Computed values

Measurements on TiMg2O4 (Fd-3m) find a density of 3.52 g/cm³ (single crystal, synthetic octahedral crystals, specific gravity).
Task: estimate the DFT-PBEsol result for TiMg2O4 (space group No. 122).
Answer: density 3.018 g/cm³, mean nearest-neighbor separation 1.864 angstrom, cell parameter a 7.130 angstrom, length of lattice vector c 6.947 angstrom and average Ti-site bond length (4 nearest neighbors) 1.822 angstrom

Task: estimate the DFT (r2SCAN) result for GaAl2Zn3Au3Ti3 (space group No. 2) (ordered, space group P-1, 56% unlike pairs).
Answer: density 9.353 g/cm³, mean nearest-neighbor separation 2.753 angstrom, cell parameter a 5.673 angstrom, b 8.721 angstrom and length of lattice vector c 8.933 angstrom

Task: estimate the DFT (r2SCAN) result for ReCrV8 (space group No. 12).
Answer: density 8.169 g/cm³, mean nearest-neighbor separation 2.532 angstrom, cell parameter a 12.08 angstrom, b 4.195 angstrom, length of lattice vector c 5.232 angstrom and lattice angle β of the conventional cell 97.97 °

Task: estimate the DFT-PBEsol result for Fe2BaSi (space group No. 194).
Answer: density 5.810 g/cm³, cell parameter a 4.029 angstrom and average Fe-site bond length (6 nearest neighbors) 2.336 angstrom

Task: estimate the DFT (r2SCAN) result for Hf6GaAl (space group P-6m2).
Answer: density 12.12 g/cm³, mean nearest-neighbor separation 2.993 angstrom, cell parameter a 6.103 angstrom, length of lattice vector c 4.962 angstrom and average Hf-site bond length (12 nearest neighbors) 3.051 angstrom

Task: estimate the DFT (r2SCAN) result for LiAg3La4 (space group No. 25).
Answer: density 6.367 g/cm³, mean nearest-neighbor separation 3.034 angstrom, cell parameter a 4.109 angstrom, b 4.976 angstrom, length of lattice vector c 11.30 angstrom and average Ag-site bond length (9 nearest neighbors) 3.197 angstrom

Task: estimate the hybrid DFT (HSE06) result for AlRbS2 (space group No. 15).
Answer: density 2.508 g/cm³, mean nearest-neighbor separation 2.572 angstrom, cell parameter a 7.579 angstrom, b 11.75 angstrom, length of lattice vector c 5.754 angstrom and lattice angle β of the conventional cell 114.1 °

Task: estimate the r2SCAN+D3(BJ) result for Ga4Te2SeS (space group No. 160).
Answer: density 5.038 g/cm³, mean nearest-neighbor separation 2.480 angstrom, cell parameter a 3.883 angstrom, length of lattice vector c 48.86 angstrom and average Ga-site bond length (4 nearest neighbors) 2.508 angstrom

Q: What does DFT (r2SCAN) give for In6NiCuPd8 (space group No. 139)?
A: The density is 10.56 g/cm³, the mean nearest-neighbor separation is 2.748 angstrom, the cell parameter a is 4.570 angstrom, the length of lattice vector c is 25.04 angstrom and the average Ni-site bond length (14 nearest neighbors) is 2.859 angstrom.

Task: estimate the DFT-PBEsol result for Ru5Co3Ni2 (space group No. 38) (ordered, space group Amm2, 30% unlike pairs).
Answer: density 11.10 g/cm³, mean nearest-neighbor separation 2.513 angstrom, cell parameter a 3.670 angstrom, b 3.671 angstrom and length of lattice vector c 17.75 angstrom

Task: estimate the hybrid DFT (HSE06) result for AgK2F3 (space group No. 164).
Answer: density 3.752 g/cm³, mean nearest-neighbor separation 2.597 angstrom, cell parameter a 3.724 angstrom, length of lattice vector c 8.956 angstrom and average K-site bond length (6 nearest neighbors) 2.660 angstrom

Task: estimate the DFT (r2SCAN) result for V3TaO8 (space group No. 148).
Answer: density 6.712 g/cm³, mean nearest-neighbor separation 1.968 angstrom, cell parameter a 6.869 angstrom, length of lattice vector c 8.386 angstrom and average V-site bond length (6 nearest neighbors) 1.975 angstrom

Q: What does DFT (r2SCAN) give for Cd6Mg2S5Se3 (space group No. 156)?
A: The density is 4.474 g/cm³, the mean nearest-neighbor separation is 2.535 angstrom, the cell parameter a is 4.193 angstrom, the length of lattice vector c is 27.30 angstrom and the average Cd-site bond length (4 nearest neighbors) is 2.585 angstrom.

As measured, Nb2CaO6 (Pbcn) has a density of 4.72 g/cm³.
Q: What does hybrid DFT (HSE06) give for Nb2CaO6 (space group No. 123)?
A: The density is 4.481 g/cm³, the mean nearest-neighbor separation is 2.026 angstrom, the cell parameter a is 3.894 angstrom, the length of lattice vector c is 7.867 angstrom and the average Nb-site bond length (6 nearest neighbors) is 1.964 angstrom.

Task: estimate the DFT-PBEsol result for Pd8NbTi (space group No. 83).
Answer: density 11.17 g/cm³, mean nearest-neighbor separation 2.732 angstrom, cell parameter a 6.201 angstrom, length of lattice vector c 3.837 angstrom and average Pd-site bond length (12 nearest neighbors) 2.755 angstrom

Q: What does r2SCAN+D3(BJ) give for C12H11Cl3CoN6 (space group No. 2) (P = 1 GPa)?
A: The density is 1.859 g/cm³, the mean nearest-neighbor separation is 1.247 angstrom and the relative volume variation is -6.078 %.

When YOF (R-3m) is measured, the density is 5.23 g/cm³ (rhombohedral, powder, X-ray density, X-ray diffraction) and a = 3.798, c = 18.886 Å (powder X-ray diffraction).
Task: estimate the rVV10 result for rhombohedral YOF.
Answer: density 5.105 g/cm³, mean nearest-neighbor separation 2.331 angstrom, cell parameter a 3.828 angstrom, length of lattice vector c 19.05 angstrom and average Y-site bond length (8 nearest neighbors) 2.366 angstrom

Task: estimate the DFT-PBEsol result for CaSO3 (space group No. 14).
Answer: density 3.080 g/cm³, mean nearest-neighbor separation 1.699 angstrom, cell parameter a 6.191 angstrom, b 6.650 angstrom, length of lattice vector c 7.910 angstrom and lattice angle β of the conventional cell 127.3 °

Task: estimate the DFT (r2SCAN) result for RuVHf4N4 (space group No. 8).
Answer: density 12.29 g/cm³, mean nearest-neighbor separation 2.097 angstrom, cell parameter a 9.890 angstrom, b 4.498 angstrom, length of lattice vector c 6.190 angstrom and lattice angle β of the conventional cell 115.2 °

Task: estimate the rev-vdW-DF2 result for Zr2W2Se3Te5 (space group No. 156).
Answer: density 7.636 g/cm³, mean nearest-neighbor separation 2.723 angstrom, cell parameter a 3.609 angstrom, length of lattice vector c 27.48 angstrom and average Zr-site bond length (6 nearest neighbors) 2.788 angstrom

Q: What does DFT-PBEsol give for Rb2MnH4 (space group I4/mmm) (remark: not the ground state)?
A: The density is 3.289 g/cm³, the mean nearest-neighbor separation is 2.131 angstrom, the cell parameter a is 3.938 angstrom, the length of lattice vector c is 14.97 angstrom and the average Mn-site bond length (6 nearest neighbors) is 1.910 angstrom.

Task: estimate the DFT (r2SCAN) result for PtPdTi6 (space group No. 200).
Answer: density 7.650 g/cm³, mean nearest-neighbor separation 2.576 angstrom, cell parameter a 5.037 angstrom and average Ti-site bond length (14 nearest neighbors) 2.927 angstrom

Task: estimate the r2SCAN+rVV10 result for Sb3S2 (space group I4/mmm).
Answer: density 5.942 g/cm³, mean nearest-neighbor separation 2.806 angstrom, cell parameter a 3.761 angstrom, length of lattice vector c 16.96 angstrom and average first-shell bond length around the Sb site 3.202 angstrom

Task: estimate the hybrid DFT (HSE06) result for MgBe3Se4 (space group P-43m) (-1.5% biaxial strain in the (001) plane).
Answer: density 4.034 g/cm³, mean nearest-neighbor separation 2.283 angstrom, shortest Be nearest-neighbour distance 2.256 angstrom, longest Be–X distance (X = first-shell neighbor) 2.265 angstrom and strain along the (001) plane normal 1.413 %

Task: estimate the DFT-PBEsol result for MoPtCo6 (space group P4/mmm).
Answer: density 11.76 g/cm³, mean nearest-neighbor separation 2.511 angstrom, cell parameter a 3.568 angstrom, length of lattice vector c 7.147 angstrom and average Pt-site bond length (12 nearest neighbors) 2.536 angstrom

In experiments on U3O8 (Amm2), the density is 8390 kg/m³.
Task: estimate the DFT-PBEsol result for U3O8 (space group P-62m) (started as P-62m).
Answer: density 8.564 g/cm³, mean nearest-neighbor separation 2.105 angstrom, cell parameter a 6.761 angstrom, length of lattice vector c 4.124 angstrom and shortest U nearest-neighbor distance 2.063 angstrom

Task: estimate the DFT (r2SCAN) result for Ti3Te4 (space group No. 176).
Answer: density 5.800 g/cm³, mean nearest-neighbor separation 2.758 angstrom, cell parameter a 10.59 angstrom, length of lattice vector c 3.855 angstrom and average Ti-site bond length (5 nearest neighbors) 2.773 angstrom

Q: What does DFT-PBEsol give for IrTa9 (space group No. 12)?
A: The density is 17.60 g/cm³, the mean nearest-neighbor separation is 2.792 angstrom, the cell parameter a is 13.75 angstrom, the b is 4.616 angstrom, the length of lattice vector c is 5.625 angstrom and the lattice angle β of the conventional cell is 105.9 °.

Q: What does DFT-PBEsol give for C3H9Br2ISe (space group No. 15)?
A: The density is 2.697 g/cm³, the mean nearest-neighbor separation is 1.451 angstrom, the cell parameter a is 15.04 angstrom, the b is 9.970 angstrom, the length of lattice vector c is 14.93 angstrom and the lattice angle β of the conventional cell is 115.3 °.

Q: What does DFT (r2SCAN) give for C6Ge3Si5 (space group R3m)?
A: The density is 3.931 g/cm³, the mean nearest-neighbor separation is 1.893 angstrom, the cell parameter a is 2.971 angstrom, the length of lattice vector c is 71.36 angstrom and the average C-site bond length (4 nearest neighbors) is 1.791 angstrom.

Task: estimate the r2SCAN+rVV10 result for Mo2NbTe6 (space group No. 12).
Answer: density 7.325 g/cm³, mean nearest-neighbor separation 2.701 angstrom, cell parameter a 15.50 angstrom, b 3.573 angstrom, length of lattice vector c 9.646 angstrom and lattice angle β of the conventional cell 117.0 °

Task: estimate the rev-vdW-DF2 result for ReMoS4 (space group No. 187).
Answer: density 6.429 g/cm³, mean nearest-neighbor separation 2.408 angstrom, cell parameter a 3.175 angstrom, length of lattice vector c 12.15 angstrom and average S-site bond length (3 nearest neighbors) 2.408 angstrom